Computed values

Calculations on rubidium gallium oxide (RbGaO2) (I-42d) with r2SCAN meta-GGA yield an enthalpy of formation of -2.01 eV per atom.
With r²SCAN+rVV10, we obtain for SrCuScTe3 (Cmcm) a V/N of 27.5 Å³/atom.
Calculations on Y2O2ICl (P4mm) with r²SCAN+rVV10 yield a calculated bandgap of 4.02 eV.
With r²SCAN+rVV10, we obtain for lanthanum ruthenium silicide (LaRuSi) (P4/nmm) an enthalpy of formation of -0.84 eV per atom.
With r2SCAN meta-GGA, we obtain for kotoite-type Cd3(BO3)2 a magnetization M of 0.00 Bohr magnetons per atom.
With r2SCAN meta-GGA, we obtain for calcium iridium germanide (Ca2Ir2Ge) (Immm) a V/N of 20.4 Å³/atom.
Calculations on 10^19.25 cm⁻³ Ga-doped germanium grown at a temperature of 900 °C with our DFT code (r²SCAN) yield a log10 of the hole concentration in cm⁻³ of 19.25 and an acceptor ionisation energy of 0.00847 eV.
With r2SCAN meta-GGA, we obtain for intermetallic UIn3 (I4/mmm) a crystallographic density Dx of 9.38 g/cm3, an energy of cohesion of 3.33 eV per atom and a DOS at the Fermi level of 0.594 per eV per atom.
Calculations on hafnium thallium carbide (Hf2Tl2C) (P-3m1) with r²SCAN+rVV10 yield a V/N of 19.0 Å³/atom.
With r2SCAN meta-GGA, we obtain for Si4O7Br2 (C2) a V/N of 20.6 Å³/atom.
Calculations on NdZnGa (P63mc) with r2SCAN meta-GGA yield a V/N of 21.8 Å³/atom.
With PET-OMat, by classical dynamics, we obtain for Ca2NdNbO6 (R3) (element: O, temperature: 1200, vacancies: 2) a log10 O self-diffusivity (or upper limit) in MD simulations with a universal machine-learned force field at T = 1200 K and 2% O-site vacancy concentration of -6.14 cm²/s and a log₁₀ σ_O (ionic, 1200 K, 2% of O sites vacant, universal-potential MD, value or upper limit) of -0.92 S/cm.
With HSE06+D3, we obtain for TlPb2O2Br (P4/nmm) a calculated minimum vertical gap between the valence and conduction bands of 1.49 eV, a crystallographic density Dx of 8.84 g/cm3 and an energy above the convex hull of competing phases of 50 meV atom⁻¹.
Calculations on HfSi2PoO8 (I-4m2) with HSE06 with spin-orbit coupling yield an offset of the lowest direct bandgap above the fundamental bandgap (HSE06 hybrid functional with spin–orbit interaction) of 0.04 eV and a SOC-induced band gap narrowing (HSE06) of 1.39 eV.
Calculations on SnSe with Na impurities at 10^19.48 cm⁻³, grown at 300 °C under conditions corresponding to 1 on a scale from anion-poor (0) to anion-rich (1) with VASP (PBEsol) yield a log10 of the hole concentration in cm⁻³ of 19.66, an acceptor ionisation energy of 0.00147 eV, a log10 dopant solubility [cm^-3] of 20.32 and a thermodynamic supersaturation of -0.228 eV.
Calculations on thallium hafnium telluride (TlHf2Te4) (R3m) with r²SCAN+rVV10 yield a magnetization M of 0.00 Bohr magnetons per atom.
Calculations on Si: the Si(001) surface with 6 F added, structure ca0619 with r2SCAN meta-GGA yield an energy relative to the initial configuration of -0.28 eV.
Calculations on a (3 3 1)-oriented surface of intermetallic Ba2Rh (Fm-3m) with r²SCAN+rVV10 yield a WF of 2.35 eV.
With our DFT code (r²SCAN), we obtain for GaP–10% AlP solid solution with 10^19 cm⁻³ Be doping, grown at 1000 °C (anion share 0.4) a log10 of the hole concentration in cm⁻³ of 19.00, an acceptor ionisation energy of 0.0435 eV, a log10 of the compensating charge density in e/cm³ of 12.89 and a thermodynamic supersaturation of -0.601 eV.
With VASP (PBE+U), we obtain for the Hg defect in 4e17 cm⁻³ doped Ga21In15N36 of thickness 800 nm a log10(τ_SRH) of -5.79 s and a Voc of 1.49 V.
When PrMg2 (Fd-3m) is measured, the volume is 27.33 Å³/atom (diffraction). With r2SCAN meta-GGA, we obtain for C15 PrMg2 a V/N of 27.5 Å³/atom.
With HSE (33% exact exchange) defect energies in mass action, we obtain for (Na, Pb)-codoped SnS (10^19.46 and 10^19.4 cm⁻³, respectively) grown at 200 °C and an anion share of 1 a log10 of the hole concentration in cm⁻³ of 19.46, a log10 of the compensating charge density in e/cm³ of 14.52, a log10 dopant solubility [cm^-3] of 18.40 and a thermodynamic supersaturation of 0.213 eV.
With r2SCAN meta-GGA, we obtain for Pd2As3Se (P21) an enthalpy of formation of -0.35 eV per atom.
Calculations on strontium tin selenide (Sr3SnSe4) (Pmm2) with r2SCAN meta-GGA yield a calculated bandgap of 0.96 eV.